Calculated properties

tetragonal WSi₂ [I4/mmm] / optB88-vdW / isotropic shear modulus 181 GPa / isotropic Young's modulus 420 GPa / isotropic Poisson's ratio 0.163 / elastic constant C11 406 GPa / elastic constant C12 107 GPa / elastic constant C13 87.4 GPa [experiment: shear modulus 204 GPa, Young's modulus 467.9 GPa, Poisson's ratio 0.14, C11 442.8 GPa, C12 121.7 GPa, C13 81 GPa]